{"compound": "WNbCN", "space_group": "P4/mmm", "method": "PBE", "compression modulus [GPa]": 335}
{"compound": "InP", "method": "GFN1-xTB (tight binding)", "compression modulus [GPa]": 68, "measured": "bulk modulus = 71 GPa (cubic)"}
{"compound": "GeSi11", "space_group": "P3m1", "system": "on the lattice of SnSi11", "method": "SevenNet-l3i5 (machine-learned potential)", "compression modulus [GPa]": 74}
{"compound": "HfPtS4", "space_group": "P2/m", "method": "SevenNet-0+D3(BJ) (machine-learned potential)", "compression modulus [GPa]": 54}
{"compound": "Ge3C", "space_group": "P6_3mc", "method": "GFN1-xTB (tight binding)", "compression modulus [GPa]": 95}
{"compound": "ScGa2Al3N6", "space_group": "P3m1", "method": "PET-OMat-S (machine-learned potential)", "compression modulus [GPa]": 171}
{"compound": "PbSeO3", "space_group": "P2_1/m", "method": "PET-MAD-S 1.6 (machine-learned potential)", "compression modulus [GPa]": 45}
{"compound": "TaC", "space_group": "F-43m", "method": "PBEsol", "compression modulus [GPa]": 238, "measured": "TaC (Fm-3m): bulk modulus = 330 GPa"}
{"compound": "FeGeSi", "space_group": "Cmmm", "method": "PET-OMat-S (machine-learned potential)", "compression modulus [GPa]": 140}
{"compound": "CoNi2Al", "space_group": "R3m", "method": "EAM (force field)", "remark": "doubtful: it relaxed to a cell whose proportions differ from the given one's by over 8%", "compression modulus [GPa]": 117}
{"compound": "Pd3Fe", "space_group": "Pm-3m", "system": "on the lattice of Co3Fe", "method": "EAM (force field)", "compression modulus [GPa]": 473, "measured": "Pd3Fe (atomically ordered cubic (Cu3Au type), Pm-3m): bulk modulus = 188 GPa (single crystal, high-pressure single-crystal neutron diffraction)"}
{"compound": "VWC2", "space_group": "P-6m2", "method": "PET-MAD-S 1.6 (machine-learned potential)", "compression modulus [GPa]": 255}
{"compound": "LiPdZn2", "space_group": "Fm-3m", "system": "at 5 GPa", "method": "rev-vdW-DF2", "compression modulus [GPa]": 117}
{"compound": "Pb2TaTiO6", "space_group": "Fm-3m", "method": "MACE-MPA-0 (machine-learned potential)", "compression modulus [GPa]": 157}
{"compound": "Li3Cd", "space_group": "Fm-3m", "method": "PBEsol", "compression modulus [GPa]": 24}
{"compound": "AuCdSn2", "space_group": "P-3m1", "method": "PBEsol", "compression modulus [GPa]": 63}